Computed values

PBE predicts that a (11-20) slab of zinc germanium dinitride (ZnGeN<sub>2</sub>) (No. 160) (6.4 Å thick film) has an electron affinity χ of 4.87 eV. PBEsol gives a (10-10) slab of In<sub>5</sub>AlN<sub>6</sub> (No. 157) (15.6 Å thick film) an electron affinity χ of 4.88 eV. HSEsol predicts that a sheet of WS2 (P63/mmc) (1 layer) has an electron affinity χ of 3.68 eV. In experiments on WS2 (R3m), the electron affinity is 3.62 eV (film, 1 layer, inverse photoemission with UPS). PBEsol predicts that the (100) surface of La2GaAlO6 (I4/m) (10.8 Å film) has an electron affinity χ of 2.90 eV.